| Crystal | Space group | System | experimental value | Theory | Remark | Volume [Å³ per atom] |
|---|---|---|---|---|---|---|
| NiPd | P-3m1 | -0.75% uniaxial strain along [1-100] | - | PET-OMat-S (machine-learned potential) | - | 13.2 |
| BaZrTe$_6$ | Amm2 | +1.5% isotropic strain within the (001) plane | - | PBE+D3(BJ) | - | 30.8 |
| La$_2$YLuO$_6$ | P2$_1$/c | +2% isotropic strain within the (001) plane | - | GGA-PBE | - | 15.4 |
| CoFe | R-3m | - | CoFe (Pm-3m): volume 11.66 Å³/atom (diffraction) | EAM (force field) | - | 11.3 |
| HfTiOs$_2$As$_2$ | Amm2 | - | - | PET-OMat-S (machine-learned potential) | - | 16.0 |
| Cu2O | Pn-3m | -1.5% uniaxial strain along [111] | unstrained Cu2O (Pn-3m): volume 12.97 Å³/atom (diffraction) | rigid-ion Morse (force field) | - | 12.9 |
| Ho$_2$Co$_3$Ge$_5$ | C2/c | - | - | GGA-PBE | - | 16.2 |
| Si2CGe | Pm | - | - | SevenNet-0 (machine-learned potential) | doubtful: it relaxed to a cell whose proportions differ from the given one's by over 8% | 15.4 |
| WGeSi | I4mm | - | - | GGA-PBE | - | 14.6 |
| Ge$_3$Cl$_8$ | P2$_1$/c | - | - | rev-vdW-DF2 | - | 24.3 |
| PbTiO3 | R3m | - | PbTiO3 (P4mm): volume 12.62 Å³/atom (298 K, diffraction) | PBE+U | - | 12.9 |
| Ga$_2$AlP$_3$ | P3m1 | - | - | GGA-PBEsol | - | 20.2 |
| InAl$_4$N$_5$ | R-3m | -2.25% isotropic strain within the (0001) plane | - | SevenNet-l3i5 (machine-learned potential) | - | 9.0 |
| Ba$_3$ZrSn$_2$O$_9$ | P4/mmm | +1.2% isotropic strain within the (001) plane | - | SevenNet-0 (machine-learned potential) | - | 15.2 |
| W3MoS6Se2 | Imm2 | +2% biaxial strain in the (010) plane | - | PBE+D3(BJ) | - | 18.6 |
| SnSSe | C2/m | +1% uniaxial strain along [010] | - | PET-OMat-S+D3(BJ) (machine-learned potential) | - | 24.4 |
| SnGe$_2$ | P-3m1 | - | - | GGA-PBE | - | 28.0 |
| Fe4O3F5 | Cmcm | - | - | PET-OMat-S (machine-learned potential) | not the ground state; doubtful: it relaxed to a cell whose proportions differ from the given one's by over 8% | 11.8 |
| Mn21B6Sn2 | Fm-3m | - | - | GGA-PBE | - | 10.6 |
| Ge$_2$STe | Pm | -0.8% isotropic strain within the (100) plane | - | PET-OMat-S (machine-learned potential) | - | 26.5 |
| ScInMg2Al2O8 | Pm | at 3 GPa | - | GGA-PBE | - | 11.1 |
| anti-CdI2-type Ti$_2$O | P-3m1 | pressure: 6 GPa | - | GGA-PBE | - | 12.0 |
| rock-salt AgCl | - | -2% isotropic strain within the (111) plane | unstrained AgCl (Fm-3m): volume 21.33 Å³/atom (diffraction) | MACE-MPA-0 (machine-learned potential) | - | 22.0 |
| TiZrO$_4$ | Cmmm | - | - | PET-OMat-S (machine-learned potential) | - | 11.9 |
| InGa$_2$Al$_3$P$_6$ | Pm | +1% isotropic strain within the (010) plane | - | GFN1-xTB (tight binding) | - | 22.7 |
| Nb$_3$Al$_5$ | Pmmm | - | - | PET-OMat-S (machine-learned potential) | - | 16.5 |
| cubic Na$_3$Sb | - | - | Na3Sb (P63/mmc): volume 29.48 Å³/atom (diffraction) | MACE-MPA-0 (machine-learned potential) | - | 26.3 |
| LaLuCu$_2$O$_4$ | C2/m | - | - | GGA-PBE | - | 16.4 |
| Zr | Fm-3m | - | Zr (Im-3m): volume 23.72 Å³/atom (diffraction) | GGA-PBEsol | - | 22.3 |
| GaGeSiO$_6$ | P2 | - | - | DFT-LDA | - | 16.1 |
| HfCoSi | F-43m | - | - | SevenNet-l3i5 (machine-learned potential) | - | 16.2 |
| MgZnO$_2$ | R3m | pressure: 2 GPa | - | DFT-LDA | - | 11.5 |